Computed values

Task: estimate the PBEsol result for MgHg₂Te₃ (Cc) (remark: doubtful: the gap is so narrow that the bands may be inverted).
Answer: hole mass (harmonic mean over directions) 0.073 m_e

Task: estimate the PBEsol result for MgAgZn₂Se₄ (P1).
Answer: density of states within about 0.4 eV of the Fermi level 0.409 states/eV per atom and energy relative to the I-42m order -7.398 meV/atom

Q: What does r2SCAN give for WMg₆ (Fm3̄m)?
A: The volume is 22 Å³/atom.

Q: What does PET-MAD-S 1.6 (machine-learned potential) give for K₂TaBr₆ (Fm3̄m)?
A: The volume is 32 Å³/atom.

Q: What does WC give for Fe₅CoZn₂ (Pbam)?
A: The density of states within about 0.4 eV of the Fermi level is 0.715 states/eV per atom, the spin polarisation near the Fermi level is -47.57 % and the largest spin moment on one atom is 2.575 μB.

Task: estimate the CHGNet 0.3.0+D3(BJ) (machine-learned potential) result for K₂SnAs₂ (Ibam) (+1.6% uniaxial strain along [010], other dimensions held).
Answer: energy relative to the unstrained cell 0.645 meV/atom and uniaxial stress, positive in tension 0.376 GPa

Q: What does PBEsol give for 1:2 ordered perovskite Ba₃CoNb₂O₉ (+2.25% shear strain between [0001] and [11-20])?
A: The net moment is 0.2 μB/atom.
Experiment gives unstrained Ba3CoNb2O9 (P-3m1) a saturation moment per atom of 0.1 μB (powder, in a saturating field, 0.5 K, SQUID magnetometry).

Task: estimate the MACE-MPA-0 (machine-learned potential) result for ScGeIO6 (P312) (remark: doubtful: the cell's symmetry or starting geometry may have kept it from a lower structure).
Answer: energy of formation -1.5 eV/atom

Q: What does HSEsol give for W4Te7S (Pm) (-0.75% biaxial strain in the (001) plane)?
A: The calculated band gap is 0.0 eV.

Task: estimate the TM result for Pb₂RuTaO₆ (P4/mmm) (at 5 GPa).
Answer: density of states within about 0.2 eV of the Fermi level 0.242 states/eV per atom, spin polarisation near the Fermi level -73.73 % and largest spin moment on one atom 0.752 μB

Q: What does r²SCAN+D3(BJ) give for C4N5S3 (P-1) (at 1 GPa)?
A: The longest distance from N to its first shell of neighbours is 1.625 Å and the change in volume is -5.078 %.

Task: estimate the PET-OMAD-S+D3(BJ) (machine-learned potential) result for InGa₂TeSe₂ (P3m1) (-1% biaxial strain in the (0001) plane).
Answer: volume 26 Å³/atom

Q: What does r2SCAN give for Zr2Cu3AgGe4 (C222)?
A: The density is 7.940 g/cm³, the mean distance to the nearest neighbour is 2.523 Å, the lattice constant a is 5.447 Å, the lattice constant b is 10.89 Å, the lattice constant c is 5.437 Å and the mean distance from the Ge site to its 5 nearest neighbours is 2.445 Å.

Task: estimate the PBEsol result for PbZrS₃ (Pm3̄m).
Answer: calculated band gap 0.4 eV

Q: What does SCAN give for NbAu₇ (Fm3̄m) (remark: doubtful: a missing or small moment may come from starting with too little spin, or none)?
A: The density of states within about 0.2 eV of the Fermi level is 1.020 states/eV per atom.

Q: What does rev-vdW-DF2 give for GeSb₆S₁₀ (R3̄m) (+1.5% biaxial strain in the (0001) plane)?
A: The calculated band gap is 0.3 eV.

Q: What does SG4 give for PdAl (Cmcm) (on the lattice of AuAl)?
A: The calculated band gap is 0.0 eV.

Q: What does MACE-MPA-0+D3(BJ) (machine-learned potential) give for β-BaHfP₂O₈?
A: The energy of formation is -3.1 eV/atom.

Task: estimate the AM05 result for NpNi₂Si₂ (I4/mmm).
Answer: calculated band gap 0.0 eV

Q: What does PBEsol give for Co₂Ni₃PtGe₆ (Pm) (on the lattice of Co2Ni3PtSi6)?
A: The density of states within about 0.4 eV of the Fermi level is 0.288 states/eV per atom.

Task: estimate the SevenNet-l3i5 (machine-learned potential) result for Pt₃Cu₅ (Cmmm).
Answer: volume 13 Å³/atom

Task: estimate the TM result for TaNiPt (C2/m) (at 4.5 GPa).
Answer: calculated band gap 0.0 eV

Q: What does sX-LDA give for C10HgMn2O10 (P-1) (at 4.5 GPa)?
A: The calculated smallest direct gap is 3.397 eV.

Q: What does MACE-MPA-0 (machine-learned potential) give for CaInBr3 (Pnma)?
A: The volume is 37 Å³/atom.